Within r²SCAN+D3(BJ)-ATM, MgAcGeBr in R-3m is found to have a calculated minimum vertical band gap of 1.335 eV.
BaB2GeO6 in R-3 (-1.5% uniaxial strain along [0001]) was studied in DD-RSH-CAM, where its calculated minimum vertical band gap equals 8.719 eV.
Rb5InC2O6F2 in Pm was studied in HISS+SOC, where its calculated minimum vertical band gap equals 4.928 eV and its hole conductivity effective mass (directional harmonic mean) equals 2.287 mₑ.
Ge4S2SeTe in C2/m (cell parameters taken from Sn4S2SeTe) was studied in HSE06, where its calculated minimum vertical band gap equals 0.638 eV.
NaTaN2 in I-42d was studied in GW (G₀W₀@r²SCAN), where its calculated minimum vertical band gap equals 3.950 eV.
Within r²SCAN0, GaAlBAs3 in P3m1 (under 2.5 GPa pressure) is found to have a calculated minimum vertical band gap of 1.990 eV.
Within r²SCAN0+SOC, InGaAl4N3P3 in Cm ([100] axis strained uniaxially by +3%) is found to have a calculated minimum vertical band gap of 1.857 eV, a strain energy per atom of 7.884 meV per atom and a σ_uniaxial (tensile > 0) of 5.439 GPa.
ZnAl2Se4 in P-42m ([110] axis strained uniaxially by -0.75%) was studied in PBEsol+U, where its calculated minimum vertical band gap equals 2.093 eV. When unstrained ZnAl2Se4 (I-4) is measured, the band gap is 3.52 eV (13 K, optical energy gap).